First-principles data

HfRu$_2$B$_2$ (space group I4/mmm, tetragonal), pressurized to 12 GPa by HSE06 hybrid DFT → volume 11.5 Å³/atom
NbAl (space group P6$_3$/mmc, hexagonal) by r2SCAN meta-GGA → volume 17.2 Å³/atom
KNa$_2$Au$_3$SbAs (space group R3m, rhombohedral) by PET-OMAD-S (machine-learned potential) → energy of formation -0.39 eV/atom
Ti$_3$Au (space group P4/mmm, tetragonal) by DFT (PBEsol) → volume 16.4 Å³/atom; vs measured: Ti3Au (Pm-3m): volume = 17.83 Å³/atom (diffraction)